Formula  Space group  System  observed  Method  Result
CuAgHgGeS$_4$  I-4  -  -  HSE12s  electron effective mass 0.16 m_e
ScGaAl$_2$N$_4$  P-42m  +0.5% biaxial strain in the (001) plane  -  r²SCAN  lattice constant a 4.537 Å; lattice constant c 4.544 Å; density 3.988 g/cm³; mean distance to the nearest neighbour 1.940 Å; shortest distance from Ga to its first shell of neighbours 1.981 Å; longest distance from Ga to its first shell of neighbours 1.981 Å
Pd$_5$GeP  P4/mmm  -  -  HSE  volume 14.8 Å³/atom
Hf3TiRh4Bi4  P-43m  -  -  DD-r2SCANH  calculated band gap 1.12 eV
HfAl2Si  Cmcm  -  -  HSE  formation energy -0.36 eV/atom
LaSc3  P-6m2  -  -  GGA-PBEsol  elastic constant C13 28.10 GPa; elastic constant C33 83.32 GPa; elastic constant C44 21.31 GPa; Drude plasma energy (mean over directions) 3.002 eV; Drude plasma energy (in the basal plane) 3.066 eV; Drude plasma energy (along c) 2.869 eV
GdGeO  C2/m  -  -  GGA-PBEsol  magnetic moment 0.00 μB/atom
CsLaSe$_2$  R-3m  -  -  r²SCAN  volume 36.5 Å³/atom
NaLiO2  P-6m2  -  -  r²SCAN  lattice constant a 3.527 Å; lattice constant c 4.049 Å; density 2.358 g/cm³; mean distance to the nearest neighbour 1.923 Å
Cl  I4/m  -  Cl (Cmce): volume = 28.35 Å³/atom (100 K, diffraction)  rVV10  volume 29.3 Å³/atom
La$_2$C$_2$P$_4$ClF  Pm  -  -  PET-MAD-S 1.6 (machine-learned potential)  formation energy -0.96 eV/atom
LaPtSi  I4$_1$md  -  band gap = 0 eV (tI12, a metal, no gap)  HSE12  calculated band gap 0.00 eV